Calculated properties

4H-silicon (P63/mmc, #194) by CHGNet 0.3.0 (machine-learned potential) → elastic constant C44 41.55 GPa, Poisson's ratio (Hill average) 0.254, Vickers hardness (empirical estimate) 6.652 GPa, longitudinal speed of sound in a polycrystal 7.633 km/s, transverse speed of sound in a polycrystal 4.383 km/s, elastic Debye temperature 531.0 K [observed: Si (Fd-3m): Poisson's ratio = 0.22 (298 K), microindentation hardness = 1150 kgf/mm², longitudinal speed of sound = 8430 m/s, transverse speed of sound = 5.33 km/s; Si (phase not stated): Debye temperature = 645 K (low temperature limit)]
ordered Cd0.75Hg0.25Se0.75Te0.25 (P3m1, #156) by PET-OMAD-S (machine-learned potential) → elastic constant C44 11.63 GPa, Poisson's ratio (Hill average) 0.369, longitudinal speed of sound in a polycrystal 3.232 km/s, transverse speed of sound in a polycrystal 1.473 km/s, elastic Debye temperature 159.5 K
L12 ScPt3 by PBEsol → elastic constant C44 134.8 GPa, Poisson's ratio (Hill average) 0.294, longitudinal speed of sound in a polycrystal 4.701 km/s, transverse speed of sound in a polycrystal 2.537 km/s, elastic Debye temperature 338.7 K
Co3Pt2Pd2 (I4/mmm, #139) by EAM (force field) (remark: doubtful: it relaxed to a cell whose proportions differ from the given one's by over 8%) → elastic constant C44 97.46 GPa, Poisson's ratio (Hill average) 0.385, longitudinal speed of sound in a polycrystal 4.655 km/s, transverse speed of sound in a polycrystal 2.011 km/s, elastic Debye temperature 287.8 K
Hf3TaNb2C6 (P-3m1, #164) by PET-MAD-S 1.6 (machine-learned potential) → elastic constant C44 204.0 GPa
ordered In0.75Al0.25Sb (P3m1, #156) by PBEsol (remark: doubtful) → elastic constant C44 16.10 GPa, Poisson's ratio (Hill average) 0.298, Vickers hardness (empirical estimate) 2.921 GPa, longitudinal speed of sound in a polycrystal 3.543 km/s, transverse speed of sound in a polycrystal 1.900 km/s, elastic Debye temperature 196.4 K
B2 YAg by optB88-vdW → elastic constant C44 35.02 GPa, Poisson's ratio (Hill average) 0.320, longitudinal speed of sound in a polycrystal 4.029 km/s, transverse speed of sound in a polycrystal 2.074 km/s, elastic Debye temperature 239.8 K [observed: C44 = 37.2 GPa (300 K, experiment quoted from Morris et al. 2004)]
ordered W0.75Mo0.25O3 (P4/mmm, #123) by SevenNet-0 (machine-learned potential) → elastic constant C44 58.31 GPa
LiRhZn2 (Fm-3m) by PBEsol → elastic constant C44 83.93 GPa, Poisson's ratio (Hill average) 0.348
Hg2ZnS2Se (I-4m2, #119) by Stillinger-Weber (force field) → elastic constant C44 17.58 GPa
Cd6S5Te (P3m1, #156) by PET-OMat-S (machine-learned potential) → elastic constant C44 14.38 GPa
In2GaPSb2 (I-4m2, #119) by PBEsol → elastic constant C44 34.19 GPa, Poisson's ratio (Hill average) 0.282, Vickers hardness (empirical estimate) 4.013 GPa, longitudinal speed of sound in a polycrystal 4.023 km/s, transverse speed of sound in a polycrystal 2.216 km/s, elastic Debye temperature 238.4 K
ordered Ga0.5Al0.5As (P4/mmm, #123) by PET-OMat-S (machine-learned potential) → elastic constant C44 20.73 GPa, Poisson's ratio (Hill average) 0.312, longitudinal speed of sound in a polycrystal 4.712 km/s, transverse speed of sound in a polycrystal 2.461 km/s, elastic Debye temperature 306.7 K
Co5Cu (P-6m2, #187) by SevenNet-0 (machine-learned potential) → elastic constant C44 29.88 GPa, Poisson's ratio (Hill average) 0.385, longitudinal speed of sound in a polycrystal 5.478 km/s, transverse speed of sound in a polycrystal 2.373 km/s, elastic Debye temperature 358.9 K
ilmenite magnesium metastannate by PET-MAD-S 1.6 (machine-learned potential) → elastic constant C44 79.51 GPa, Poisson's ratio (Hill average) 0.269, longitudinal speed of sound in a polycrystal 6.992 km/s, transverse speed of sound in a polycrystal 3.933 km/s, elastic Debye temperature 580.6 K
sodium alanate (I-4m2, #119) by MACE-MPA-0 (machine-learned potential) → elastic constant C44 3.62 GPa, Poisson's ratio (Hill average) 0.362, longitudinal speed of sound in a polycrystal 5.459 km/s, transverse speed of sound in a polycrystal 2.540 km/s, elastic Debye temperature 374.3 K
Ga2Al3As5 (R3m) by GFN1-xTB (tight binding) → elastic constant C44 25.23 GPa, Poisson's ratio (Hill average) 0.301, Vickers hardness (empirical estimate) 4.344 GPa, longitudinal speed of sound in a polycrystal 4.809 km/s, transverse speed of sound in a polycrystal 2.564 km/s, elastic Debye temperature 301.7 K
chalcopyrite lithium thioindate by PET-OMat-S (machine-learned potential) → elastic constant C44 26.01 GPa, Poisson's ratio (Hill average) 0.295, longitudinal speed of sound in a polycrystal 4.265 km/s, transverse speed of sound in a polycrystal 2.299 km/s, elastic Debye temperature 267.4 K
Ag5InPO6 (P312, #149) by MACE-MPA-0 (machine-learned potential) → elastic constant C44 22.71 GPa
platinum by RPBE → elastic constant C44 57.20 GPa, Poisson's ratio (Hill average) 0.399, longitudinal speed of sound in a polycrystal 3.819 km/s, transverse speed of sound in a polycrystal 1.564 km/s, elastic Debye temperature 209.6 K [observed: C44 = 76.5 GPa (single crystal, 300 K), Poisson's ratio = 0.39 (298 K, annealed), longitudinal speed of sound = 4.08 km/s (ultrasonic), transverse speed of sound = 1.67 km/s (polycrystal, 293 K), Debye temperature = 225 K (fcc, 298 K)]
ordered ZnMnAs0.5Sb0.5 (P4mm, #99) by PET-OMat-S (machine-learned potential) → elastic constant C44 30.74 GPa
ordered Cd0.8Hg0.2Se (R3m, #160) by Stillinger-Weber (force field) → elastic constant C44 25.83 GPa
ZrWMo2N4 (P-3m1, #164) by PET-OMat-S (machine-learned potential) → elastic constant C44 250.9 GPa
ordered TiS1.75Se0.25 (R3m, #160), on the lattice of Ge4S7Se by PBE (remark: doubtful) → elastic constant C44 20.87 GPa, Poisson's ratio (Hill average) 0.274, longitudinal speed of sound in a polycrystal 4.462 km/s, transverse speed of sound in a polycrystal 2.489 km/s, elastic Debye temperature 300.8 K
ordered Ge0.2Si0.8C (P3m1, #156) by PET-OMat-S (machine-learned potential) → elastic constant C44 148.7 GPa, Poisson's ratio (Hill average) 0.162, Vickers hardness (empirical estimate) 26.33 GPa, longitudinal speed of sound in a polycrystal 10.72 km/s, transverse speed of sound in a polycrystal 6.808 km/s, elastic Debye temperature 1008 K
BaSr2Hf3O9 (P4/mmm) by SevenNet-0 (machine-learned potential) → elastic constant C44 81.97 GPa, Poisson's ratio (Hill average) 0.257, longitudinal speed of sound in a polycrystal 6.210 km/s, transverse speed of sound in a polycrystal 3.554 km/s, elastic Debye temperature 483.1 K
ordered In0.5Al0.5ScS3 (R3, #146) by MACE-MPA-0 (machine-learned potential) → elastic constant C44 32.81 GPa, Poisson's ratio (Hill average) 0.322, longitudinal speed of sound in a polycrystal 6.005 km/s, transverse speed of sound in a polycrystal 3.078 km/s, elastic Debye temperature 374.4 K
HfSn3S7Se (P3m1, #156) by SevenNet-0+D3(BJ) (machine-learned potential) → elastic constant C44 8.70 GPa
CoAgCu3 (I4mm, #107) by EAM (force field) → elastic constant C44 56.18 GPa, Poisson's ratio (Hill average) 0.362, longitudinal speed of sound in a polycrystal 4.230 km/s, transverse speed of sound in a polycrystal 1.967 km/s, elastic Debye temperature 279.8 K
ordered Hg0.5Zn0.5S0.5Se0.5 (R3m, #160) by PET-MAD-S 1.6 (machine-learned potential) → elastic constant C44 18.56 GPa, Poisson's ratio (Hill average) 0.342, longitudinal speed of sound in a polycrystal 3.622 km/s, transverse speed of sound in a polycrystal 1.776 km/s, elastic Debye temperature 204.9 K
rocksalt indium antimonide (Fm-3m, #225) by r2SCAN → elastic constant C44 10.15 GPa
ordered Cd0.5Zn0.5S (P-4m2, #115) by PET-OMAD-S (machine-learned potential) → elastic constant C44 34.25 GPa, Poisson's ratio (Hill average) 0.338, longitudinal speed of sound in a polycrystal 4.662 km/s, transverse speed of sound in a polycrystal 2.304 km/s, elastic Debye temperature 275.5 K